trigonal RbPbSbCl<sub>6</sub> (P312) (at 1.5 GPa) was studied in HSE06, where its computed minimum direct energy gap equals 3.761 eV. Within B3PW91, LaYO3 (R-3) is found to have a computed minimum direct energy gap of 6.232 eV. rhombohedral MgZrN<sub>2</sub> (R-3m) ((0001)-plane biaxial strain: -1%) was studied in LC-ωPBE, where its computed minimum direct energy gap equals 8.195 eV. Within HSE06, tetragonal sodium tetrachloroindate (I-4) is found to have a computed minimum direct energy gap of 5.170 eV. Within HSEsol, trigonal AlB<sub>2</sub>P<sub>3</sub> (P3m1) (+1.5% [0001] uniaxial strain, lateral dimensions fixed) is found to have a computed minimum direct energy gap of 2.146 eV. Within BLYP+D3(BJ), zinc blende ZnS (applied [110]–[001] shear of +2.25%) is found to have a computed minimum direct energy gap of 2.076 eV. In experiments on unstrained ZnS (sphalerite, F-43m), the band gap is 3.6 eV (at Γ). MgHg2Cd2S5 (Imm2) (on the lattice of MgHg2Zn2S5) was studied in SCAN+rVV10, where its computed minimum direct energy gap equals 1.025 eV. Within LDA, open-framework silicon (Si24) is found to have a computed minimum direct energy gap of 0.474 eV. When it is measured, the smallest direct gap is 1.39 eV (powder, optical absorption edge). monoclinic ordered Sc<sub>0.5</sub>Ga<sub>0.5</sub>N (P2/m) ((100)-plane biaxial strain: +2.4%) was studied in HSE06, where its computed minimum direct energy gap equals 2.337 eV, its strain energy per atom equals 16.04 meV atom⁻¹ and its mean biaxial stress (tension positive) equals 9.807 GPa. Within PBEsol, tetragonal CuCd<sub>2</sub>GaSe<sub>4</sub> (I-4) ((110)-plane biaxial strain: -2.4%) (remark: doubtful: the gap is so narrow that the bands may be crossed or inverted) is found to have a computed minimum direct energy gap of 0.080 eV. rhombohedral CaZrN<sub>2</sub> (R-3m) was studied in PBEsol, where its computed minimum direct energy gap equals 0.980 eV. AlBP2 (Pmn21) (+0.8% uniaxial strain along [001]) was studied in GW (G0W0@r2SCAN), where its computed minimum direct energy gap equals 1.579 eV. orthorhombic tridymite (SiO2) (C2221) (+2% biaxial strain in the (100) plane) was studied in HISS, where its computed minimum direct energy gap equals 8.213 eV. As measured, unstrained SiO2 (P42/mnm) has an optical gap of 8.75 eV (single crystal, 290 K, optical absorption threshold). Within HISS, orthorhombic ordered ZnS<sub>0.25</sub>Se<sub>0.5</sub>Te<sub>0.25</sub> (Pmm2) is found to have a computed minimum direct energy gap of 2.478 eV. monoclinic ordered Cs<sub>0.5</sub>Rb<sub>0.5</sub>TlHgS<sub>2</sub> (P2) ((001)-plane biaxial strain: +1%) was studied in HSE06, where its computed minimum direct energy gap equals 2.255 eV. P2Te (P21/m) was studied in HSE06+D3(BJ) (remark: doubtful), where its computed minimum direct energy gap equals 0.301 eV. Within HSE06, In2Ga3As2Sb3 (Imm2) is found to have a computed minimum direct energy gap of 0.295 eV. SrPdH6 (R-3m) (-1.5% uniaxial strain along [0001]) was studied in LDA, where its computed minimum direct energy gap equals 2.377 eV. Within SCAN0, B7NAs6 (R3) is found to have a computed minimum direct energy gap of 4.131 eV. bismuthinite (Bi2S3) (Pnma) (+1.5% biaxial strain in the (100) plane) was studied in evGW0@r2SCAN, where its computed minimum direct energy gap equals 1.986 eV. Experiment gives Bi2S3 (Pnma) a smallest direct gap of 1.7 eV (electrodeposited film). Within PBEsol, NaBaAgGeSe4 (I-4) is found to have a computed minimum direct energy gap of 1.104 eV. Within AM05, anatase titania (I4<sub>1</sub>/amd) (applied [100]–[001] shear of +3%) is found to have a computed minimum direct energy gap of 2.417 eV. Measurements on unstrained TiO2 (anatase, I41/amd) find a smallest direct gap of 3.5 eV. tetragonal MgTl<sub>2</sub>SiSe<sub>4</sub> (I-42m) ((001)-plane biaxial strain: -1%) was studied in CAM-B3LYP, where its computed minimum direct energy gap equals 3.512 eV. trigonal ZrSn<sub>2</sub>S<sub>4</sub>Se<sub>2</sub> (P3m1) (uniaxial [11-20] strain of +3%) was studied in DD-RSH-CAM, where its computed minimum direct energy gap equals 2.079 eV. Al3AsSb2 (P3m1) (-0.8% biaxial strain in the (0001) plane) was studied in HSE06, where its computed minimum direct energy gap equals 1.150 eV. CsAuF6 (R-3m) was studied in HSE06, where its computed minimum direct energy gap equals 4.753 eV. Within HISS, α-selenium(IV) oxide is found to have a computed minimum direct energy gap of 6.130 eV. Within r2SCAN50, RbTaO3 (Pm-3m) is found to have a computed minimum direct energy gap of 7.032 eV. Within B1WC, tetragonal YScIn<sub>2</sub>N<sub>4</sub> (I-4m2) ((001)-plane biaxial strain: +1.5%) is found to have a computed minimum direct energy gap of 2.346 eV. Within HSE06, monoclinic Cd<sub>2</sub>SrWO<sub>6</sub> (C2/m) is found to have a computed minimum direct energy gap of 3.491 eV, a modulus of rigidity (Hill average) of 36.05 GPa, a VRH-averaged elastic modulus E of 98.04 GPa, a VRH Poisson's ratio of 0.360, a polycrystalline P-wave velocity of 4.816 km s⁻¹ and an aggregate shear-wave velocity V<sub>S</sub> of 2.253 km s⁻¹. tetragonal ordered CdSn<sub>0.5</sub>Ge<sub>0.5</sub>P<sub>2</sub> (I-4) was studied in optB88-vdW, where its computed minimum direct energy gap equals 0.613 eV. Hf2TiRu3Fe3Sn3 (Imm2) was studied in HSE06, where its computed minimum direct energy gap equals 1.223 eV.